compound & symmetry & case & functional & volume [Å³ per atom] & measured \\
\hline
ZnCN$_2$ & R$\bar{3}$m & - & B3PW91 & 10.9 & ZnCN2 (I-42d): volume = 13.16 Å³/atom (293 K, diffraction) \\
C6H6BrN & P21/m & at 6 GPa & PET-OMAD-S+D3(BJ) (machine-learned potential) & 8.2 & C6H6BrN (P21/m) at ambient pressure: volume = 11.43 Å³/atom (120 K, diffraction) \\
Co$_2$MnB$_4$ & Immm & spins up-down-up-down & DFT-LDA & 7.3 & - \\
AuPtTaMg & P4/mmm & - & PET-OMat-S (machine-learned potential) & 17.0 & - \\